DFT results

Q: What does DFT (r2SCAN) give for Rb2H(BH4) [No. 44]?
A: The Rb 4p orbital occupancy per atom is 6.0, the VBM-referenced center of mass of the occupied Rb 4p partial DOS is -11.00 eV, the B 2p orbital occupancy per atom is 2.9, the VBM-referenced center of mass of the occupied B 2p partial DOS is -3.53 eV, the H 1s orbital occupancy per atom is 1.2 and the VBM-referenced center of mass of the occupied H 1s partial DOS is -3.39 eV.

Task: estimate the DFT (r2SCAN) result for huanzalaite (magnesium wolframate).
Answer: bulk modulus B 149 GPa
Measurements on it find a bulk modulus of 144 GPa (single crystal, high-pressure single-crystal diffraction of Macavei and Schulz).

Q: What does r2SCAN+rVV10 give for the nickel manganese telluride NiMn2Te2 [No. 72]?
A: The mean net atomic charge of Ni from Bader analysis is -0.22 e, the mean net atomic charge of Mn from Bader analysis is 0.90 e and the mean net atomic charge of Te from Bader analysis is -0.79 e.

Q: What does DFT (r2SCAN) give for the tantalum molybdenum silicide TaMo4Si3 [No. 140]?
A: The real part ε_1 of the complex permittivity for 633 nm light is 0.68 and the ε_2 at 633 nm is 23.